Calculated properties

At the r2SCAN+rVV10 level, Mo2Re2S5Se3 in Pm (+4.5% shear strain between [010] and [001]) (remark: doubtful: the cells may differ in a second way, such as a distortion that only some of them made, so their differences needn't come from the stated change) shows a N(E) within ~0.4 eV of EF of 0.449 states/eV per atom.
According to PBE+D3(BJ), trigonal Ga₄TeSe₃ in P3m1, No. 156 has a heat of formation of -0.48 eV/atom.
According to DFT (PBE), cubic InN in F4̄3m, No. 216 (under uniaxial strain of -1.5% in the [110] direction) has a wavenumber of the lowest-lying optical phonon at the Brillouin zone centre (negative if imaginary) of 436.4 cm-1.
According to PW91, orthorhombic HfTa₂C₃ in Immm, No. 71 ((001)-plane biaxial strain: -1.5%) has a calculated electronic band gap of 0.00 eV.
According to DFT (PBEsol), tetragonal Sr₂TiPbO₆ in P4/mmm, No. 123 has a calculated electronic band gap of 1.33 eV.
According to MACE-MPA-0 (machine-learned potential), SnZr2GeO8 in P-4m2 (remark: without LO-TO splitting) has a highest phonon wavenumber at q = 0 (without LO–TO splitting) of 690 cm-1.
According to PET-OMat-S (machine-learned potential), hexagonal Zn₃B₂Ge₃C₂ in P6̄m2, No. 187 has a wavenumber of the lowest-lying optical phonon at the Brillouin zone centre (negative if imaginary) of -102.9 cm-1.
According to PBE+D3(BJ), 3R-MoSe₂ ((0001)-plane biaxial strain: -1%) has a wavenumber of the lowest-lying optical phonon at the Brillouin zone centre (negative if imaginary) of 169.3 cm-1, an ε∞ (isotropic average) of 14.52 and a mean long-wavelength refractive index of 3.810. Measurements on unstrained MoSe2 (2H, P63/mmc) find an electronic permittivity of 17.1 (in the basal plane, infrared reflectivity) and a refractive index of 3.26 (at 400 nm, Kramers-Kronig reflectivity).
According to DFT (PBE), rhombohedral NaLiNb₂O₆ in R3, No. 146 (remark: doubtful: the k-points may have missed a band edge, or a crossing of bands) has a me* of 1.28 m₀.
According to CHGNet 0.3.0 (machine-learned potential), stishovite (SiO₂) has a C44 of 195.6 GPa, a ν (Hill average) of 0.209, a vL (polycrystal) of 9.936 km s⁻¹, a S-wave velocity of the polycrystalline material of 6.027 km s⁻¹ and an elastic-constant Debye temperature TD of 989.9 K. When it is measured, the C44 is 252 GPa (stishovite (rutile structure), 298 K), the Poisson's ratio is 0.217 (stishovite), the longitudinal speed of sound is 11.9 km/s (stishovite), the transverse speed of sound is 7.405 km/s (stishovite, single crystal, 298 K, Hill average from single-crystal constants, Brillouin scattering) and the Debye temperature is 1217 K (stishovite, from elastic constants, from room-temperature mean sound velocity).
At the DFT (LDA) level, trigonal Se in P3221 shows a calculated direct band gap of 0.298 eV. Experiment gives Se (P3221) a smallest direct gap of 1.95 eV (at an unstated temperature).
According to SevenNet-0+D3(BJ) (machine-learned potential), rhombohedral NaYbS₂ in R3̄m, No. 166 (under uniaxial strain of +2% in the [0001] direction) has a V/N of 22.0 A^3/atom. As measured, unstrained NaYbS2 (R-3m) has a volume of 22.07 Å³/atom (diffraction).